Calculated properties

B12Mg2Nb3Y2 (R-3m, #166) by r²SCAN -> formation enthalpy -0.65 eV atom⁻¹
Ge6Nb5Ti5 (Amm2, #38) by r²SCAN -> formation enthalpy -0.63 eV atom⁻¹
β1-NiZn by GGA-PBE -> formation enthalpy -0.25 eV atom⁻¹
KMgPO4·6H2O (Pmn21, #31) by r²SCAN -> formation enthalpy -1.53 eV atom⁻¹ [observed: formation enthalpy = -3717 kJ/mol for KMgPH12O10 (at 298 K)]